Simulation summary

| formula | space group | case | measured | method | remark | result |
|---|---|---|---|---|---|---|
| GaAlNAs | P3m1, No. 156 | on the lattice of GaAlNP | - | WC | - | DOS within ~0.2 eV of EF 0.101 states/eV per atom |
| h-boron nitride | P63/mmc, No. 194 | +3.38% shear strain between [11-20] and [1-100] | - | rev-vdW-DF2 | - | mean NN distance 1.437 Å; shortest bond length from N to its first coordination sphere 1.437 Å; maximum first-shell N–neighbour separation r_max 1.462 Å |
| ordered SnS1.25Se0.75 | R3m, No. 160 | - | - | LDA | - | harmonic average of the effective mass of holes over crystal directions 0.882 m0 |
| Ga3As2P | I-4m2, No. 119 | - | - | PBE | - | volume per atom 22.7 Å³/atom |
| CsBiO3 | Pm-3m | - | - | PBEsol | doubtful | DOS within ~0.2 eV of EF 0.606 states/eV per atom |
| MnS | R-3m | - | MnS (Fm-3m): ordered moment = 4.54 μB (for Mn, at 4.2 K, by neutron diffraction) | MS2 | - | harmonic average of the effective mass of holes over crystal directions 0.310 m0; maximum atom-resolved spin moment 4.130 μB |
| Sc2Al3BN6 | P3m1, No. 156 | - | - | MACE-MPA-0 (machine-learned potential) | - | enthalpy of formation -1.22 eV per atom |
| PtNi7Ge2Si6 | Pm | +2.4% biaxial strain in the (010) plane | - | MACE-MPA-0 (machine-learned potential) | - | volume per atom 13.0 Å³/atom |
| ordered Hf0.5Zr0.5O2 | P21/m, No. 11 | - | - | PBEsol | doubtful | electron effective mass m* 1.58 m0 |
| AuScAg2 | Fm-3m | - | - | PBE | - | lowest ω_opt(Γ) (< 0 if imaginary) 102.0 1/cm |
| rock-salt PbTe | Fm-3m | - | shear modulus = 22.6 GPa, Young's modulus = 54.1 GPa (300 K, from measured sound speeds, ultrasonic pulse-echo), C11 = 107.95 GPa (altaite, 298 K), C12 = 7.7 GPa (300 K), C44 = 13.43 GPa (altaite, 298 K) | r2SCAN | - | G_Hill 26.42 GPa; VRH Young's modulus 65.93 GPa; C11 117.9 GPa; C12 6.41 GPa; C44 15.19 GPa |
| RuNi3Si4 | Pm | -0.5% biaxial strain in the (001) plane | - | CHGNet 0.3.0 (machine-learned potential) | - | volume per atom 12.6 Å³/atom |
| AlVGe2 | R3m, No. 160 | at 20 GPa | - | LDA | - | calculated VBM–CBM gap 0.00 eV |
| SnGeScSb3Te8 | Pm, No. 6 | - | - | PET-OMat-S (machine-learned potential) | without LO-TO splitting | highest optical phonon frequency at Γ 211 1/cm |
| PtNi3Ge2Si2 | Amm2, No. 38 | - | - | PBE | - | enthalpy of formation -0.33 eV per atom |
| B3NPAs | P3m1, No. 156 | - | - | SevenNet-l3i5 (machine-learned potential) | - | volume per atom 10.6 Å³/atom |